Calculated properties

| Crystal | Symmetry | Case | observed | Functional | Calculated band-gap energy [eV] |
|---|---|---|---|---|---|
| SnSSe | No. 160 | using the WSSe cell parameters | SnSSe (alloy, P-3m1): band gap = 1.59 eV (nanostructure, diffuse reflectance) | rVV10 | 0.00 |
| In5PAs2Sb2 | Imm2 | +3% biaxial strain in the (001) plane | - | PBE | 0.00 |
| WRuO4 | No. 113 | - | - | r2SCAN+D3(BJ)-ATM | 0.18 |
| Sn5ZnO6 | P4mm | - | - | HSE06@PBE | 0.96 |
| GeSiO4 | No. 65 | +2% (001) biaxial strain | - | mBJ | 4.55 |
| SbNbO4 | No. 65 | - | SbNbO4 (Pna21): band gap = 3.1 eV (powder, diffuse reflectance) | PBEsol | 0.44 |
| SnGe2SeTe2 | No. 164 | - | - | HSE06 | 0.17 |
| AuIn | No. 65 | under 4.5 GPa | AuIn (phase not stated) at ambient pressure: band gap = 0 eV (a metal, no gap) | PBE | 0.00 |
| VSn3S8 | No. 10 | -2.4% uniaxial deformation along [010] | - | PBEsol | 0.00 |
| zinc telluride | No. 160 | - | ZnTe (F-43m): band gap = 2.26 eV (298 K) | PBEsol | 1.25 |
| Cd2SeTe | No. 156 | - | - | r2SCANh | 1.16 |
| Ge2InGaTe5 | No. 156 | under 2 GPa | - | rVV10 | 0.00 |
| wurtzite cadmium monosulfide | - | - | band gap = 2.42 eV (bulk) | HSE06 | 2.30 |
| Pb3Hg3Zn2Se8 | No. 35 | - | - | HSE06 | 0.90 |
| HfTaTi2Si4 | No. 47 | under 3 GPa | - | optB88-vdW | 0.00 |
| demicheleite-(Cl) (bismuth thiochloride) | - | - | band gap = 1.89 eV (SbSI type) | PBE+D3 | 1.80 |